1. LaLuS3 (Cmcm, No. 63): r2SCAN meta-GGA volume per atom 24 Å³/atom
2. InSbS4 (P2/m, No. 10), -1% uniaxial strain parallel to [010]: r2SCAN+D3(BJ) volume per atom 23 Å³/atom
3. PtSi2 (Fm-3m, No. 225): AM05 volume per atom 16 Å³/atom
4. copper(II) sulfide (P63mc, No. 186): DFT-LDA volume per atom 17 Å³/atom [observed: CuS (P63/mmc): volume 16.82 Å³/atom (55 K, diffraction)]
5. ordered Ta0.25Nb0.75As (C2, No. 5): PET-OMat-S (machine-learned potential) volume per atom 18 Å³/atom
6. ordered Cd0.2Mg0.6Zn0.2S0.4Te0.6 (Cm, No. 8), -2.4% (001) biaxial strain: DFT (PBEsol) volume per atom 27 Å³/atom
7. B3N2P (I-4m2, No. 119), -0.75% (110) biaxial strain: GFN1-xTB (tight binding) volume per atom 8 Å³/atom
8. Sn6SiO8 (F-43m), at 5 GPa: HISS volume per atom 17 Å³/atom [observed: Sn6SiO8 (P63mc) at ambient pressure: volume 18.77 Å³/atom (diffraction)]
9. ordered Hg0.25Zn0.75Te (R3m, No. 160): HSE06 hybrid DFT volume per atom 31 Å³/atom
10. strontium metasilicate (Pm-3m, No. 221), at a pressure of 10 GPa: TPSSh volume per atom 9 Å³/atom [observed: SrSiO3 (C2/c) at ambient pressure: volume 14.92 Å³/atom (293 K, diffraction)]
11. ordered Mg0.5Zn0.5C2N2S2 (I-4, No. 82): r2SCAN meta-GGA (remark: doubtful: two programs disagree under PBEsol) volume per atom 21 Å³/atom
12. Ga2TeSe (R3m): rev-vdW-DF2 volume per atom 28 Å³/atom
13. LuTi2AlGa3 (Fmm2, No. 42): HSE06 hybrid DFT volume per atom 17 Å³/atom
14. lithium metagermanate (Cmc21, No. 36): DFT (PBEsol) volume per atom 11 Å³/atom [observed: volume 10.66 Å³/atom (diffraction)]
15. chromium diselenide (P-3m1, No. 164): rVV10 volume per atom 21 Å³/atom
16. Cs2GeF2Cl4 (I4/mmm, No. 139), at a pressure of 2 GPa: r2SCAN+D3(BJ) volume per atom 25 Å³/atom